Simulation summary

Q: What does DFT-PBEsol give for TiPtNi2Si4 in Pm, No. 6?
A: The volume per atom is 13.4 Å^3/atom.

Task: estimate the DFT-PBE result for CoAl in R-3m (spins ferromagnetic).
Answer: volume per atom 12.4 Å^3/atom

Task: estimate the DFT-PBE result for In2GaSb3 in I-4m2, No. 119 (biaxial ε_∥ = +2%, (001) plane).
Answer: volume per atom 35.0 Å^3/atom

Q: What does PET-OMAD-S (machine-learned potential) give for Nb5C2N3 in R-3m, No. 166?
A: The volume per atom is 10.8 Å^3/atom.

Q: What does PBE+D3(BJ) give for GaAl2PAs2 in Imm2, No. 44?
A: The volume per atom is 22.1 Å^3/atom.

Q: What does DFT-PBEsol give for FeAgSi2 in Pmn21 (at 6 GPa)?
A: The volume per atom is 13.3 Å^3/atom.

Task: estimate the DFT-PBEsol result for ordered Ge0.1Si0.9 in Cm, No. 8 (+2% uniaxial strain parallel to [010]).
Answer: volume per atom 20.5 Å^3/atom

Task: estimate the SevenNet-l3i5 (machine-learned potential) result for TiCoIrAl in Pmmm, No. 47.
Answer: volume per atom 13.5 Å^3/atom

Task: estimate the SevenNet-0+D3(BJ) (machine-learned potential) result for ZrNCl (zirconium nitride chloride) in R-3m, No. 166 (pressurized to 3 GPa).
Answer: volume per atom 16.6 Å^3/atom
Experimentally, ZrNCl (R-3m) at ambient pressure has a volume of 17.29 Å³/atom (diffraction).

Q: What does DFT-PBE give for As (arsenic) in Pm-3m, No. 221?
A: The volume per atom is 20.4 Å^3/atom.
Experiment gives As (R-3m) a volume of 21.52 Å³/atom (299 K, diffraction).

Task: estimate the DFT-PBEsol result for BaNi2As2O8 in R-3, No. 148.
Answer: volume per atom 12.7 Å^3/atom
As measured, BaNi2As2O8 (R-3) has a volume of 12.82 Å³/atom (diffraction).

Task: estimate the DFT (LDA) result for Ga2AlAs3 in I-4m2, No. 119.
Answer: volume per atom 22.3 Å^3/atom

Q: What does DFT-PBE give for ZrNiCu in P-62m (-0.75% uniaxial strain along [1-100])?
A: The volume per atom is 15.1 Å^3/atom.

Task: estimate the DFT-r2SCAN result for rock-salt SnSe in Fm-3m.
Answer: volume per atom 27.2 Å^3/atom
Experiment gives it a volume of 27.27 Å³/atom (diffraction).

Task: estimate the DFT-r2SCAN result for ZrTaInC in P-6m2, No. 187.
Answer: volume per atom 16.8 Å^3/atom

Q: What does PET-OMAD-S+D3(BJ) (machine-learned potential) give for Bi2SbTe3 in P3m1, No. 156 (biaxial ε_∥ = -2%, (0001) plane)?
A: The volume per atom is 30.4 Å^3/atom.

Task: estimate the DFT-PBE result for Pb3C2Ge in P3m1.
Answer: volume per atom 23.9 Å^3/atom

Task: estimate the SevenNet-l3i5+D3(BJ) (machine-learned potential) result for KNbSe3 in R3m, No. 160.
Answer: volume per atom 27.2 Å^3/atom

Q: What does PET-OMat-S (machine-learned potential) give for Fe2GaP in P2_1, No. 4 (biaxial ε_∥ = +1.5%, (001) plane)?
A: The volume per atom is 12.0 Å^3/atom.

Q: What does DFT-PBEsol give for LaAlPAs in P3m1, No. 156?
A: The volume per atom is 27.9 Å^3/atom.

Task: estimate the PET-OMat-S (machine-learned potential) result for IrCo3 in Cmc2_1, No. 36 (biaxial ε_∥ = +1.6%, (001) plane).
Answer: volume per atom 12.2 Å^3/atom

Q: What does DFT-PBEsol give for Cs2RbI3 in I4/mmm (+3% uniaxial strain along [001])?
A: The volume per atom is 54.9 Å^3/atom.

Q: What does rev-vdW-DF2 give for ordered W0.5Mo0.5Se2 in P-6m2, No. 187 (biaxial ε_∥ = +1.2%, (0001) plane)?
A: The volume per atom is 21.3 Å^3/atom.

Q: What does DFT-PBEsol give for ordered PbS0.5Se0.5 in P4/mmm, No. 123?
A: The volume per atom is 27.0 Å^3/atom.